Fe3Al in I4/mmm, -2% biaxial strain in the (001) plane by PBEsol => net magnetic moment μ 1.48 Bohr magnetons per atom; vs experiment: unstrained Fe3Al (Fm-3m): saturation moment per atom = 1.3 μB
Ag₃Ti₂ in I4/mmm, at 5 GPa by PBEsol => net magnetic moment μ 0.24 Bohr magnetons per atom
tetragonal Fe₄YBaO₇ by PBEsol => net magnetic moment μ 1.31 Bohr magnetons per atom
inverse Heusler CoFe₂Si in F4̄3m by PBEsol => net magnetic moment μ 1.22 Bohr magnetons per atom; vs experiment: saturation moment per atom = 1.22 μB (polycrystal, 5 K, SQUID magnetometry at 5 T)